Computed values

crystal & symmetry & system & method & remark & result & measured \\
\hline
intermetallic MnIrNiIn & #216 & - & revPBE & - & density of states within about 0.2 eV of the Fermi level 0.604 states/eV per atom; mean Fermi velocity 3.990 10⁵ m/s; spin polarisation near the Fermi level -25.29 %; largest spin moment on one atom 3.588 μB & - \\
KLiTaNbO6 & #146 & - & PBEsol & doubtful & hole mass (harmonic mean over directions) 2.159 m_e & - \\
scandium indium aluminum nitride Sc2InAlN4 & #10 & - & revTPSS & - & electron effective mass 0.47 electron masses & - \\
intermetallic TiNbCo4 & #216 & +3.6% biaxial strain in the (111) plane, other dimensions held & LDA & - & magnetic moment 0.08 μB per atom & - \\
cubic perovskite CsCaF3 & - & +3% biaxial strain in the (001) plane, other dimensions held & LDA & - & electron effective mass 0.46 electron masses & - \\
lead tin titanium oxide Pb3SnTi2O9 & #25 & - & PBEsol & - & shear modulus (Hill average) 35.25 GPa; Young's modulus (Hill average) 95.56 GPa & - \\
InSbTe3 & #8 & at 0.5 GPa & PET-OMAD-S (machine-learned potential) & - & volume 34.7 Å³ per atom & - \\
SnGeS2 & Pmn21 & +3.6% shear strain between [001] and [100] & rev-vdW-DF2 & - & calculated smallest direct gap 1.137 eV & - \\
hexagonal WN & #187 & -1.5% biaxial strain in the (11-20) plane & revPBE & - & volume 10.2 Å³ per atom & unstrained WN (P-6m2): volume = 10.23 Å³/atom (diffraction) \\
ScSb & Fm-3m & on the lattice of ScAs & LDA & without LO-TO splitting & highest zone-center phonon 322 cm⁻¹ & - \\
magnesium zirconium tin oxide Mg4ZrSnO8 & #10 & +4.5% biaxial strain in the (001) plane & rev-vdW-DF2 & - & hole mass (harmonic mean over directions) 1.379 m_e & - \\
YScInAlO6 & #146 & +3% uniaxial strain along [1-100] & PBE & - & volume 12.2 Å³ per atom & - \\
Ni3S2 & R32 & +1.5% biaxial strain in the (0001) plane & PBE & - & volume 13.8 Å³ per atom & unstrained Ni3S2 (R32): volume = 13.50 Å³/atom (diffraction) \\
hexagonal La2O3 & - & +0.75% biaxial strain in the (0001) plane & PET-OMAD-S (machine-learned potential) & doubtful: it relaxed to a cell whose proportions differ from the given one's by over 8% & energy relative to the unstrained cell 2.042 meV/atom; mean in-plane stress, positive in tension 2.603 GPa & - \\
In3B3N4P2 & #156 & - & rev-vdW-DF2 & - & formation energy 0.50 eV per atom & - \\
intermetallic Ru3Rh & #221 & +3% biaxial strain in the (110) plane, other dimensions held & PET-MAD-S 1.6 (machine-learned potential) & without LO-TO splitting & highest zone-center phonon 173 cm⁻¹ & - \\
hafnium zirconium niobium nitride HfZrNb4N6 & #12 & - & PBEsol & - & formation energy -1.48 eV per atom & - \\
TiNbAl6 & Cmmm & -1.5% uniaxial strain along [100], other dimensions held & PBE & - & density of states within about 0.2 eV of the Fermi level 0.311 states/eV per atom; energy relative to the unstrained cell 3.333 meV/atom; uniaxial stress, positive in tension -4.643 GPa & - \\
HgMg3S2Se2 & #25 & - & PET-MAD-S 1.6+D3(BJ) (machine-learned potential) & - & formation energy -1.25 eV per atom & - \\
CsCl-type CoSi & #221 & - & LDA & - & magnetic moment 0.14 μB per atom & - \\
W3MoSe8 & P-6m2 & +0.5% biaxial strain in the (0001) plane & PBEsol & - & hole mass (harmonic mean over directions) 0.835 m_e & - \\
Ga2NP & #187 & on the lattice of Al2NP & vdW-DF-cx & doubtful & density of states within about 0.2 eV of the Fermi level 0.087 states/eV per atom & - \\
tungsten molybdenum silicide W3Mo2Si10 & #12 & +1% uniaxial strain along [010] & PBEsol & - & longest distance from W to its first shell of neighbours 2.616 Å; mean transverse strain -0.192 % & - \\
RuIr2Co & C2/m & - & PBE & - & volume 13.5 Å³ per atom & - \\
W2SSe3 & #187 & -2% uniaxial strain along [11-20] & GFN1-xTB (tight binding) & - & volume 18.1 Å³ per atom & - \\
Cd2TiSnO6 & R3 & -2% biaxial strain in the (0001) plane & PBEsol & doubtful & energy relative to the unstrained cell 9.962 meV/atom & - \\
cubic SrTiO3 & Pm-3m & - & HSE06 & - & calculated band gap 3.27 eV & band gap = 3.2 eV (cubic perovskite) \\
Hf2ZrSiO8 & #115 & - & optB88-vdW & - & calculated band gap 1.92 eV & - \\
Ga2B3P5 & #44 & - & RPBE & - & calculated band gap 0.46 eV & - \\
zinc-blende GaN & F-43m & +2.25% uniaxial strain along [001] & Tersoff (force field) & - & volume 11.4 Å³ per atom & unstrained GaN (P63mc): volume = 11.52 Å³/atom (diffraction) \\
BaCaF4 & P4/mmm & on the lattice of BaSrF4 & PBE & - & mean distance to the nearest neighbour 2.571 Å; mean distance from the Ca site to its 8 nearest neighbours 2.545 Å & - \\
B2PN & #115 & -2.4% biaxial strain in the (001) plane, other dimensions held & r2SCAN & - & hole mass (harmonic mean over directions) 0.250 m_e; energy relative to the unstrained cell 19.00 meV/atom; mean in-plane stress, positive in tension -14.88 GPa & - \\